Q: What does DFT (LDA) give for the (110) facet of Pd₂Zn in I4/mmm?
A: The surface energy per unit area is 1.86 J/m².

Task: estimate the r2SCAN+rVV10 result for the (101) facet of Sn₂SbAs₃ in I4/mmm.
Answer: work function 4.63 eV

Task: estimate the DFT (r2SCAN) result for HfTaZnGa4Ge in P2.
Answer: volume 16.0 A^3/atom

Q: What does revTPSS give for Ca₄MgNi in F-43m?
A: The volume is 30.1 A^3/atom.

Task: estimate the r2SCAN+D4 result for the (010) facet of SiS in Cmc2₁.
Answer: ionization potential (IP) 5.10 eV

Q: What does DFT (r2SCAN) give for the (010) facet of Gd₂Mn₂Ni₅Cu₃ in Cmcm?
A: The work function is 3.83 eV.

Q: What does DFT (r2SCAN) give for CoNiP₄ in P2/m?
A: The density ρ is 4.99 g/cm^3, the decomposition energy (negative if stable) is 33 meV atom⁻¹, the cohesion energy is 4.28 eV atom⁻¹ and the density of states at the Fermi level is 0.18 per eV per atom.

Task: estimate the DFT (r2SCAN) result for Be₃SiAs₂Se₂ in P-4m2.
Answer: density ρ 4.16 g/cm^3, decomposition energy (negative if stable) 13 meV atom⁻¹ and cohesion energy 3.96 eV atom⁻¹

Q: What does HISS give for Cd₂AsI in Pna2₁?
A: The calculated E_g (HISS) is 1.89 eV and the offset of the lowest direct gap above the band gap calculated with HISS is 0.00 eV.

Task: estimate the DFT (r2SCAN) result for Fe7Ga5Al19 in Pm.
Answer: r2SCAN phonon thermal conductivity in the a direction at 300 K from Boltzmann transport theory 1.27 W m-1 K-1, lattice contribution to the thermal conductivity along b at 300 K (Boltzmann transport, r2SCAN meta-GGA) 1.28 W m-1 K-1, c-axis lattice thermal conductivity at 300 K from the Boltzmann transport equation with r2SCAN 1.28 W m-1 K-1, κ-weighted median phonon MFP (r2SCAN, BTE, 300 K) 1.5 nm, mean κ_lat at 300 K with no phonon–isotope scattering (r2SCAN phonon BTE) 1.28 W m-1 K-1 and relative weight of four-phonon processes in the scattering of heat-conducting phonons at 300 K (r2SCAN Boltzmann transport) 16.4 %

Task: estimate the Boltzmann equation in r2SCAN result for CaMg(TeO₃)₂ in P2₁/c (temperature: 300).
Answer: lattice thermal conductivity (κ_xx + κ_yy + κ_zz)/3 at 300 K in r2SCAN 3.98 W m-1 K-1, lattice thermal conductivity along the least conductive direction at 300 K (BTE, r2SCAN) 3.65 W m-1 K-1, highest-to-lowest directional ratio of lattice thermal conductivity κ_l at 300 K obtained by solving the BTE with r2SCAN force constants 1.26, mean relative spectral width of the phonon modes at 300 K from Boltzmann transport theory at the r²SCAN level 2.30 % and r2SCAN BTE coherent share of κ_lat at 300 K 9.00 %

Task: estimate the HSEsol result for Na2Zn4W4SiO16F6 in C2/m.
Answer: magnetic moment 0.00 μB per atom

Q: What does DFT (r2SCAN) give for the (0001) surface of Li2GaC3 in P-3m1?
A: The surface energy per unit area is 0.14 J/m².

Q: What does r2SCAN+rVV10 give for Li₂BaNb₄O₈ in P2₁/m?
A: The density ρ is 6.20 g/cm^3, the decomposition energy (negative if stable) is 28 meV atom⁻¹ and the cohesion energy is 6.46 eV atom⁻¹.

Q: What does linear response in r2SCAN give for L21 Ru₂TiAl (spin-orbit: if heavy)?
A: The λ_ep is 0.50.

Task: estimate the r2SCAN+rVV10 result for the (031) facet of Cd₃SiAs₆ in Pnn2 (remark: may be polar).
Answer: surface energy per unit area 0.63 J/m²

Task: estimate the DFT (r2SCAN) result for CaPdO₃ in Cmcm.
Answer: G 83 GPa and elastic modulus 211 GPa

Q: What does Boltzmann equation in r2SCAN give for CdGa2SiP4 in I-42m (temperature: 300)?
A: The lattice thermal conductivity (κ_xx + κ_yy + κ_zz)/3 at 300 K in r2SCAN is 23.7 W m-1 K-1, the lattice thermal conductivity along the least conductive direction at 300 K (BTE, r2SCAN) is 20.84 W m-1 K-1, the highest-to-lowest directional ratio of lattice thermal conductivity κ_l at 300 K obtained by solving the BTE with r2SCAN force constants is 1.21, the mean relative spectral width of the phonon modes at 300 K from Boltzmann transport theory at the r²SCAN level is 0.67 % and the r2SCAN BTE coherent share of κ_lat at 300 K is 0.29 %.

Q: What does DFT (r2SCAN) give for Mn₂Au in I4/mmm?
A: The volume is 15.6 A^3/atom.
Experiment gives it a volume of 15.76 Å³/atom (diffraction).

Task: estimate the hybrid DFT (HSE06) result for InAlN₂ in Pna2₁.
Answer: calculated lowest direct bandgap 2.81 eV
In the lab, Al0.5In0.5N (alloy, wurtzite, P63mc) shows an optical gap of 2.56 eV (film, sputtered on sapphire, degenerate n-type 10^20-10^21 cm-3, Burstein-Moss shifted).

Q: What does DFT (r2SCAN) give for the (120) facet of Pt₅HgZn₄ in P4/m?
A: The surface energy per unit area is 1.44 J/m².

Task: estimate the DFT (r2SCAN) result for YWB4 in Pbam.
Answer: formation energy from the elements -0.63 eV atom⁻¹

Task: estimate the DFT-PBEsol result for CaTiTa₂V₂Co₂Ru₃Sb₆ in P3m1.
Answer: density ρ 8.69 g/cm^3 and decomposition energy (negative if stable) 48 meV atom⁻¹

Task: estimate the HSEsol result for Li₂Ti₃Pd₂AuIn₃ in P3m1.
Answer: volume 16.6 A^3/atom

Q: What does an optimally tuned hybrid with spin-orbit coupling give for Cu2GaAlO4 in P-3m1?
A: The calculated E_g is 3.41 eV.
Experiment gives CuAl0.5Ga0.5O2 (alloy, R-3m) a band gap of 2.84 eV (optical absorption).

Q: What does DFT (r2SCAN) give for KLiC₂ in Pnma?
A: The r2SCAN high-frequency relative permittivity is 2.89.

Q: What does DFT (r2SCAN) give for BiNbO4 in Pnna?
A: The volume is 14.0 A^3/atom.
Experimentally, it has a volume of 13.83 Å³/atom (diffraction).

Task: estimate the DFT (r2SCAN) result for the (21-31) facet of Ga₃O₃N in P6₃/m.
Answer: ionization potential (IP) 6.11 eV

Task: estimate the DFT (r2SCAN) result for NaCa₃Gd₄Ti₃Ta₄NbO₂₈ in P1.
Answer: density ρ 6.71 g/cm^3, decomposition energy (negative if stable) 43 meV atom⁻¹ and cohesion energy 6.89 eV atom⁻¹

Q: What does r2SCAN+D4 give for 1T-ZrTe₂ (remark: only rough, in a semimetal)?
A: The ratio of the two largest principal plasma energies (smaller/larger) is 1.

Q: What does DFT (r2SCAN) give for cubic perovskite SrCoO3 in Pm-3m?
A: The formation energy from the elements is -1.95 eV atom⁻¹.

Task: estimate the DFT (r2SCAN) result for the (10-11) facet of CaBi₃O₆ in R-3 (remark: perhaps lowered by a distortion).
Answer: surface energy per unit area 0.29 J/m²